Simulation summary

r2SCAN+DMFT at 600 K, paramagnetic predicts that LiV₂Mo₄N₈ (space group Pbam, No. 55) (double counting: following, bands: r2scan, kelvin: 600) has a paramagnetic DMFT band gap of 0.0 eV and a max. local √⟨m_z²⟩ (DMFT) of 1.82 μ_B.
DFT-r2SCAN predicts that manganese thiochromite (space group C2/m, No. 12) has a volume per atom of 17.4 Å^3/atom. In the lab, MnCr2S4 (Fd-3m) shows a volume of 18.45 Å³/atom (diffraction).
DFT-r2SCAN gives FeRhGa₂ (space group I4/mmm, No. 139) an enthalpy of formation of -0.36 eV per atom.
DFT-r2SCAN gives Mn₃Ni₁₄Be₈Si₃ (space group P4/nmm, No. 129) a compression modulus of 191 GPa.